Calculated properties

Task: estimate the LDA result for Nb3Fe2Cu [P4/mmm] (in the Hf3Fe2Cu lattice).
Answer: density of states within about 0.2 eV of the Fermi level 1.150 states/eV per atom, spin polarisation near the Fermi level 33.53 % and largest spin moment on one atom 1.060 μB

Task: estimate the MACE-MPA-0 (machine-learned potential) result for Ti2TaAl [P4/mmm].
Answer: volume 17 Å³/atom

Task: estimate the PBEsol result for Mg4HfGeO8 [C2/m].
Answer: computed smallest direct gap 2.863 eV

Q: What does HSE06+BSE give for Ba2MgF6 [I4/mmm]?
A: The binding energy of the lowest direct exciton is 1.216 eV, the energy of the lowest bright exciton is 8.133 eV and the refractive index at 589 nm with excitons is 1.604.

Q: What does MACE-MPA-0 (machine-learned potential) give for CrFe3Te4 [P-43m]?
A: The energy of formation is 0.1 eV/atom.

Task: estimate the MS-PBEl result for Cs2ScI5 [P4/mmm] (+1.5% uniaxial strain along [001]).
Answer: volume 57 Å³/atom

Task: estimate the QSGW result for Ga2O2ClBr [Pmm2].
Answer: computed band gap 5.8 eV

Q: What does r2SCAN give for Ti2ZnGa3 [Cmmm] (-1.5% uniaxial strain along [100])?
A: The longest distance from Ti to its first shell of neighbours is 2.908 Å and the mean transverse strain is 0.423 %.

Task: estimate the PBEsol result for Ti4VAl3 [I4/mmm] (in the Ti4VGa3 lattice).
Answer: elastic constant C44 106.1 GPa, Poisson's ratio (Hill average) 0.331, longitudinal speed of sound in a polycrystal 6.998 km/s, transverse speed of sound in a polycrystal 3.514 km/s and elastic Debye temperature 475.9 K

Task: estimate the r2SCAN result for Co3Al2 [R-3m] (ε_[0001] = +0.8%, uniaxial).
Answer: volume 13 Å³/atom

Q: What does AM05 give for Sc2Au2Cd3 [R-3m] (-2.4% (0001) biaxial strain)?
A: The computed band gap is 0.0 eV.

Q: What does mTASK give for ordered Ta1.5Nb0.5O5 [P1]?
A: The computed band gap is 4.1 eV.

Q: What does PBEsol give for IrNi6AgAl8 [Cmmm]?
A: The volume is 12 Å³/atom.

Task: estimate the PBEsol result for MgHgZn3Te5 [Imm2].
Answer: mean electron mass 0.07 m_e

Q: What does HSE06 give for ZnMn2SnO6 [R3] (ferromagnetic (0001) planes stacked antiferromagnetically)?
A: The largest spin moment on one atom is 4.528 μB.

Task: estimate the r2SCAN+D3(BJ) result for W3VS8 [P-6m2].
Answer: net moment 0.1 μB/atom

Q: What does HSE06+D3 give for La4SiGeBr4 [P2/m] (+2.4% shear strain between [100] and [010])?
A: The computed band gap is 0.6 eV.

Task: estimate the r2SCAN+D3(BJ) result for HgB2C8N8 [P-3m1].
Answer: volume 16 Å³/atom

Task: estimate the HSE06+D3 result for ZrSn2S4Se2 [Cm] (ε_[010] = +2.4%, uniaxial).
Answer: longest distance from Se to its first shell of neighbours 2.792 Å and mean transverse strain -0.634 %

Measurements on AgInSe2 (I-42d) find a formation enthalpy of -241.8 kJ/mol, or -0.6265 eV/atom.
Q: What does MS1 give for AISe (AgInSe2) [Imma] (remark: doubtful: it includes the strain energy of another functional's geometry)?
A: The energy of formation is -0.3 eV/atom.

Q: What does r2SCAN give for Sn2Cu5S7 [C2] (+2.4% (100) biaxial strain)?
A: The longest distance from Cu to its first shell of neighbours is 2.339 Å and the strain normal to the (100) plane is -2.828 %.

Task: estimate the HSE06 result for MgHgZn2Te4 [C2].
Answer: computed band gap 1.7 eV

Task: estimate the r2SCAN result for Ir4CuNi3 [P-1].
Answer: density of states within about 0.4 eV of the Fermi level 1.226 states/eV per atom and energy relative to the Fmm2 order -1.540 meV/atom

Q: What does PBEsol give for K2TeAt6 [I4/m] (remark: doubtful)?
A: The hole mass (harmonic mean over directions) is 0.391 m_e.

Q: What does MACE-MPA-0 (machine-learned potential) give for CuBi3O6 [P2/m]?
A: The lowest optical phonon at the zone centre (negative if imaginary) is 49.86 cm⁻¹.

Q: What does PBEsol give for TaCr7 [I4/mmm] (under 6 GPa)?
A: The bulk modulus is 289 GPa.

When unstrained Na2ZnBr4 (Pnma) is measured, the volume is 29.81 Å³/atom (diffraction).
Q: What does PBEsol give for Na2ZnBr4 [Cmmm] (+1% biaxial strain in the (001) plane)?
A: The volume is 28 Å³/atom.

Q: What does r2SCAN give for delafossite SmCuO2 (remark: doubtful: it includes the strain energy of another functional's geometry)?
A: The energy of formation is -2.4 eV/atom.

Q: What does r2SCAN give for HfTi2Si3 [C2]?
A: The energy of formation is -0.8 eV/atom.

Q: What does r2SCAN+rVV10 give for CSe2 [P42/mnm]?
A: The lattice constant a is 5.542 Å, the lattice constant c is 5.848 Å, the density is 3.142 g/cm³ and the mean distance to the nearest neighbour is 1.691 Å.

Q: What does HSE06 give for AuSnSb [P213] (remark: doubtful: it includes the strain energy of another functional's geometry)?
A: The energy of formation is -0.1 eV/atom.

Q: What does PET-OMat-S (machine-learned potential) give for NiCuAl2 [P4/mmm] (remark: without LO-TO splitting)?
A: The top optical phonon is 346 cm-1.